DFT results

Q: What does HSE give for RhPt₂Pd (space group P4/mmm, No. 123)?
A: The lowest optical phonon at the zone centre (negative if imaginary) is 76.02 cm⁻¹.

Task: estimate the r²SCAN result for NaAlS₂ (space group C2/c, No. 15) (constrained to the InAlS₂ lattice).
Answer: lowest optical phonon at the zone centre (negative if imaginary) 45.63 cm⁻¹

Q: What does optB88-vdW give for NbIrSn (space group F-43m, No. 216)?
A: The lowest optical phonon at the zone centre (negative if imaginary) is 182.5 cm⁻¹.

Q: What does r²SCAN give for LaPtSn₃ (space group I4mm, No. 107)?
A: The lowest optical phonon at the zone centre (negative if imaginary) is 49.75 cm⁻¹.

Task: estimate the HSE result for Ir₂Cu (space group I4/mmm, No. 139).
Answer: lowest optical phonon at the zone centre (negative if imaginary) 134.3 cm⁻¹

Q: What does HSE12s give for B₅PAs₂Sb₂ (space group Imm2, No. 44)?
A: The lowest optical phonon at the zone centre (negative if imaginary) is 104.4 cm⁻¹.

Q: What does r²SCAN give for VIrPb (space group F-43m, No. 216)?
A: The lowest optical phonon at the zone centre (negative if imaginary) is 166.4 cm⁻¹, the mean lattice thermal conductivity at 300 K is 4.509 W/(m K) and the mean lattice thermal conductivity at 300 K with a single isotope of each element is 4.513 W/(m K).

Q: What does PET-MAD-S 1.6 (machine-learned potential) give for LaRu2Ga3 (space group P6/mmm)?
A: The lowest optical phonon at the zone centre (negative if imaginary) is 92.79 cm⁻¹.

Task: estimate the LDA result for GaAlS₂Se (space group Cm, No. 8) ((100) in-plane biaxial strain of +0.5%).
Answer: lowest optical phonon at the zone centre (negative if imaginary) 88.10 cm⁻¹

Task: estimate the SevenNet-0 (machine-learned potential) result for VMo2 (space group C2/m).
Answer: lowest optical phonon at the zone centre (negative if imaginary) 112.7 cm⁻¹

Task: estimate the PET-MAD-S 1.6 (machine-learned potential) result for Na₂Mg₂PSb (space group P4mm, No. 99).
Answer: lowest optical phonon at the zone centre (negative if imaginary) 73.95 cm⁻¹

Task: estimate the HSE result for GdB6 (space group Pm-3m).
Answer: lowest optical phonon at the zone centre (negative if imaginary) 130.4 cm⁻¹

Task: estimate the rVV10 result for Sn₃S₅Te (space group P31m, No. 157).
Answer: lowest optical phonon at the zone centre (negative if imaginary) 56.69 cm⁻¹

Task: estimate the r²SCAN result for tellurium dioxide (TeO₂) (space group Fdd2, No. 43).
Answer: lowest optical phonon at the zone centre (negative if imaginary) 141.5 cm⁻¹, mean electronic relative permittivity 4.396 and long-wavelength refractive index (mean over directions) 2.097
When TeO2 (alpha, tetragonal paratellurite, P41212) is measured, the electronic permittivity is 5.38 (single crystal, along c, 300 K, FT-IR reflectance). When TeO2 (paratellurite, P41212) is measured, the refractive index is 2.41 (single crystal).

Q: What does PET-OMat-S+D3(BJ) (machine-learned potential) give for Bi4Se4I3Cl (space group Cm)?
A: The lowest optical phonon at the zone centre (negative if imaginary) is 17.80 cm⁻¹.

Q: What does HSE give for dihafnium sulfide (Hf₂S) (space group P6₃/mmc, No. 194) ((0001) in-plane biaxial strain of +1.5%)?
A: The lowest optical phonon at the zone centre (negative if imaginary) is 80.89 cm⁻¹.

Task: estimate the PET-MAD-S 1.6 (machine-learned potential) result for CaZnAsH (space group R-3m).
Answer: lowest optical phonon at the zone centre (negative if imaginary) 77.54 cm⁻¹

Q: What does HSE give for LaNiIn₃ (space group I-4m2, No. 119)?
A: The lowest optical phonon at the zone centre (negative if imaginary) is -30.09 cm⁻¹.

Q: What does GGA-PBEsol give for BaCaZnSb2 (space group Cmc21)?
A: The lowest optical phonon at the zone centre (negative if imaginary) is 49.70 cm⁻¹.

Q: What does r²SCAN+D3(BJ) give for InS (space group R3m)?
A: The lowest optical phonon at the zone centre (negative if imaginary) is 47.66 cm⁻¹, the mean lattice thermal conductivity at 300 K is 11.89 W/(m K), the lattice thermal conductivity across the c axis at 300 K is 16.79 W/(m K), the lattice thermal conductivity along the c axis at 300 K is 2.081 W/(m K) and the mean lattice thermal conductivity at 300 K with a single isotope of each element is 11.99 W/(m K).

Q: What does LDA give for Ag₂HgGeS₂Te₂ (space group C2, No. 5)?
A: The lowest optical phonon at the zone centre (negative if imaginary) is 25.91 cm⁻¹.

Task: estimate the PET-OMat-S (machine-learned potential) result for Ir₅CuAl₄ (space group P4/mmm, No. 123).
Answer: lowest optical phonon at the zone centre (negative if imaginary) 61.40 cm⁻¹

Task: estimate the revPBE0 result for aluminum niobate (AlNbO₄) (space group Pnc2, No. 30) (+2.4% [100] uniaxial strain).
Answer: lowest optical phonon at the zone centre (negative if imaginary) 141.0 cm⁻¹

Q: What does MACE-MPA-0 (machine-learned potential) give for MnPdNi₄ (space group F-43m, No. 216)?
A: The lowest optical phonon at the zone centre (negative if imaginary) is 71.46 cm⁻¹.